| formula | symmetry | system | functional | remark | result | experiment |
|---|---|---|---|---|---|---|
| InGaN2 | Pmc2_1 | +0.75% uniaxial strain along [010] | GFN1-xTB (tight binding) | without LO-TO splitting | highest-frequency Γ mode without LO–TO splitting 457 cm^-1 | - |
| GaAl4Sb5 | Imm2 | - | PBEsol | - | computed bandgap energy 0.91 eV | Al0.8Ga0.2Sb (alloy, F-43m): band gap = 1.49 eV (300 K, cast ingot, p-type 8.6e17 to 2.8e18 cm-3, optical) |
| LaIrGe | I4_1md | - | r2SCAN | - | density of states within about 0.2 eV of the Fermi energy 0.441 states/eV per atom; Hill-averaged shear modulus G_H 27.69 GPa; Young's modulus E in the Hill approximation 76.88 GPa; elastic constant C11 161.4 GPa; elastic constant C12 65.57 GPa; elastic constant C13 101.6 GPa | - |
| CdZnSn2O6 | R3 | - | r2SCAN | - | electron band mass 0.21 m_e | - |
| GaAlP2 | R3m | - | GFN1-xTB (tight binding) | - | volume per atom 21.9 Å^3/atom | - |
| CaF2 | Fm-3m | +1.5% uniaxial strain along [110] | PBE0@PBE | - | computed direct band gap 10.44 eV | unstrained CaF2 (Fm-3m): smallest direct gap = 12.1 eV (far-UV reflectance) |
| Cs4Sb3Br3 | Cm | - | revPBE+D3(BJ) | - | density of states within about 0.2 eV of the Fermi energy 0.566 states/eV per atom | - |
| C15 LaPt2 | Fd-3m | - | r2SCAN | - | volume per atom 20.0 Å^3/atom | volume = 19.43 Å³/atom (diffraction) |
| Sc3In2N5 | R-3m | +0.8% biaxial strain in the (0001) plane | CHGNet 0.3.0 (machine-learned potential) | - | E(ε) − E(0) 1.208 meV per atom; ⟨σ_∥⟩ (tension positive) 1.993 GPa | - |
| MgGeN2 (magnesium germanium nitride) | R3m | +1.6% biaxial strain in the (0001) plane | r2SCAN | - | computed direct band gap 0.439 eV | MgGeN2 (Pna21): band gap = 4.28 eV (film, optical transmittance) |
| Li2ZrMoO6 | R3 | - | PBEsol | - | volume per atom 10.7 Å^3/atom | - |
| Co2FeSi | Fm-3m | - | PBEsol | - | bulk elastic modulus 226 GPa | - |